At the PBE level, MgZnO2 [P3m1] shows a cell volume per atom of 12.3 Å^3/atom.
At the rVV10 level, HfCl4 [P2/c] (remark: doubtful) shows a reciprocal of the direction-averaged inverse hole effective mass of 1.520 m_e.
At the PBEsol level, CrMo2NbN4 [P2/m, no. 10] (under uniaxial strain of +0.75% in the [100] direction) shows a magnetic moment of 0.05 μB/atom.
According to PBE, NiPd2RuSi2 [P3m1, no. 156] has a DOS within ~0.2 eV of EF of 0.507 states/eV per atom.
According to PBE+D3(BJ), Mo3WS6Se2 [P-6m2, no. 187] has an enthalpy of formation of -0.90 eV atom⁻¹.
According to SevenNet-l3i5 (machine-learned potential), Zr2SrBaO6 [I-42m, no. 121] has an enthalpy of formation of -3.23 eV atom⁻¹.
According to PBE, Cu3Ge [P-6m2, no. 187] ((0001)-plane biaxial strain: +1.5%) has a cell volume per atom of 13.8 Å^3/atom.
According to SevenNet-0+D3(BJ) (machine-learned potential), AlScYN3 [P3m1, no. 156] has a cell volume per atom of 11.3 Å^3/atom.
At the PBE level, a 2D form of W2NbS6 (isotropic in-plane strain of +1%) shows a work function of 5.79 eV.
At the PBE level, VTaN [P4/nmm, no. 129] shows a DOS within ~0.2 eV of EF of 0.489 states/eV per atom.
According to MACE-MPA-0 (machine-learned potential), IrPd2PtSi4 [Pm, no. 6] has a bulk elastic modulus of 168 GPa.
According to LDA, Ta2O5 [Cmmm] (-0.8% biaxial strain in the (001) plane) (remark: doubtful) has an average electron effective mass of 0.38 m_e.
At the PBE level, LiTaS2 [P63/mmc, no. 194] (remark: without LO-TO splitting) shows a highest optical phonon frequency at Γ of 610 cm-1.
At the PBEsol level, rutile GeO2 ([001] axis strained by +1.5%, remaining dimensions unchanged) shows a softest optical mode frequency at q = 0 (negative if unstable) of 158.6 cm-1.
According to PBE, TiN (fixed ZrN cell) has a DOS within ~0.2 eV of EF of 0.613 states/eV per atom, an average band velocity magnitude at EF of 5.264 10⁵ m/s, a VRH shear modulus G of 77.15 GPa, a Hill-averaged Young's modulus of 176.1 GPa, a second-order elastic constant C11 of 133.6 GPa and a second-order elastic constant C12 of 56.00 GPa. Measurements on unstrained TiN (NaCl type, Fm-3m) find a Young's modulus of 390 GPa. Measurements on unstrained TiN (cubic, Fm-3m) find a shear modulus of 192 GPa.
At the GW (G0W0@PBE) level, W2Se3S [Cm, no. 8] ((100)-plane biaxial strain: +3%) shows a theoretical VBM–CBM gap of 1.03 eV.
At the PBEsol level, rock salt NiO ((001)-plane biaxial strain: +2%) (remark: not the ground state) shows a theoretical VBM–CBM gap of 0.00 eV. As measured, unstrained NiO (rock salt, Fm-3m) has a band gap of 3.7 eV.
According to PBE, VZrN2 [Pmmn, no. 59] has a cell volume per atom of 10.6 Å^3/atom.
According to PBEsol, stishovite (SiO2) (under uniaxial strain of -1.2% in the [110] direction) has a strain energy of 2.251 meV atom⁻¹ and a uniaxial stress (+ tensile, − compressive) of -7.217 GPa.
At the SCAN level, 3C-SiC [F-43m] shows a cell volume per atom of 10.3 Å^3/atom. When it is measured, the volume is 10.35 Å³/atom (diffraction).
According to LDA, hexagonal MoP (pressurized to 2.5 GPa) has a DOS within ~0.2 eV of EF of 0.368 states/eV per atom and an average band velocity magnitude at EF of 6.512 10⁵ m/s.
According to PBEsol, defect chalcopyrite Ga2HgSe4 [I-4, no. 82] (under uniaxial strain of +1.5% in the [001] direction) has a reciprocal of the direction-averaged inverse hole effective mass of 0.210 m_e, a strain energy of 0.503 meV atom⁻¹ and a uniaxial stress (+ tensile, − compressive) of 0.470 GPa.
At the PBEsol level, MgCuSe2 [R3m, no. 160] (under uniaxial strain of +2% in the [0001] direction) shows an a of 3.956 Å, a length of lattice vector c of 20.32 Å, a density ρ of 4.447 g/cc, a mean nearest-neighbor separation of 2.424 Å, a shortest Cu–X distance (X in the first shell) of 2.392 Å and a longest Cu–neighbour distance in the first coordination sphere of 2.394 Å.
According to HSE06, GeSc2Te4 [I-4m2, no. 119] has a theoretical VBM–CBM gap of 0.72 eV.